- ZnMoN2 (space group P63/mmc), +0.75% (10-10) biaxial strain: HSE theoretical band gap 0.85 eV
- Sr2Zn2BiSbF2 (space group P4mm): HSE theoretical band gap 0.47 eV
- CaZrPd2 (space group P4/mmm): vdW-DF-cx theoretical band gap 0.00 eV
- hafnium ditelluride (HfTe2) (space group P63mc), P = 3 GPa: LDA+SOC theoretical band gap 0.00 eV
- WSn2S5Te (space group P3m1): HSE06+D3(BJ) theoretical band gap 0.00 eV
- CaAuCuSi2 (space group I-4m2), lattice parameters set to CaNiCuSi2 values: DFT-LDA theoretical band gap 0.00 eV
- delafossite ScCuO2 (space group R-3m), -2.4% uniaxial strain along [1-100]: TPSSh theoretical band gap 3.00 eV; vs experimental value: unstrained ScCuO2 (3-layer polytype, R-3m): optical gap 3.88 eV (powder, UV-vis absorption spectra)
- Ti4Co7Ni (space group P2/m), at 10 GPa: HSE theoretical band gap 0.00 eV
- La5Al (space group Cmmm): HSE theoretical band gap 0.00 eV
- CdCo2P2 (space group I4/mmm), biaxially strained by +1.5% in the (100) plane, cell otherwise fixed: HSE theoretical band gap 0.00 eV
- TiRhAl2 (space group P4mm): HSEsol theoretical band gap 0.00 eV
- ScNi (space group Pm-3m): DFT-LDA theoretical band gap 0.00 eV
- Ba2CoGa (space group R3m): vdW-DF-cx theoretical band gap 0.00 eV
- Al5P2As3 (space group I-4m2), +1% (110) biaxial strain: PBE0 theoretical band gap 2.67 eV
- Ag3BiS4 (space group I-42m): HISS (remark: doubtful) theoretical band gap 0.81 eV
- Ba2AgP (space group R-3m): LDA (VWN) theoretical band gap 0.68 eV
- Hg2Cd4S3Se3 (space group P3m1), lattice parameters set to Hg2Zn4S3Se3 values: GW (G0W0@r2SCAN) theoretical band gap 1.11 eV
- C54-titanium disilicide, +1.6% (100) biaxial strain: HSE theoretical band gap 0.00 eV; vs experimental value: unstrained TiSi2 (Fddd): band gap 0 eV (a metal, no gap)
- Ta4GeSiN2 (space group P-6m2), lattice parameters set to V4GeSiN2 values: HSE theoretical band gap 0.00 eV
- LaCd2HgSi (space group I4mm): HISS theoretical band gap 0.00 eV
- hexagonal cadmium telluride, -0.75% (11-20) biaxial strain: HSE theoretical band gap 1.57 eV; vs experimental value: CdTe (P63mc): band gap 1.47 eV (film, UV-Vis absorption)
- In3AlN4 (space group P-43m): HISS theoretical band gap 2.23 eV
- GeSi5 (space group I-4m2), under uniaxial strain of -2.4% in the [001] direction, other dimensions fixed: HSE theoretical band gap 0.83 eV
- CsAcTeSe (space group R3m): GGA-PBEsol theoretical band gap 1.89 eV
- Cs2LiIrBr6 (space group P-3m1): DD-PBE0 theoretical band gap 4.31 eV
- Ag2CuSiTe4 (space group I-42m), +3% uniaxial strain along [001], other dimensions held: r2SCAN-L theoretical band gap 0.00 eV
- Al7PAs5Sb (space group R3m), on the lattice of Ga7PAs5Sb: HSE theoretical band gap 1.00 eV
- gamma-TiCu (space group P4/nmm), +2.4% biaxial strain in the (100) plane, other dimensions held: HSE theoretical band gap 0.00 eV
- zinc oxide (ZnO) (space group P3m1): DFT-LDA theoretical band gap 0.70 eV; vs experimental value: ZnO (hexagonal): band gap 3.2 eV (300 K, direct)
- Mo3S3Se2Te (space group Cm), +1.5% (001) biaxial strain: HSE06+D3(BJ) theoretical band gap 1.05 eV
- Sr2TaNbF14 (space group Pm), -0.75% biaxial strain in the (001) plane: DFT-LDA theoretical band gap 4.79 eV
- CdMg7O8 (space group P3m1): BEEF-vdW theoretical band gap 2.65 eV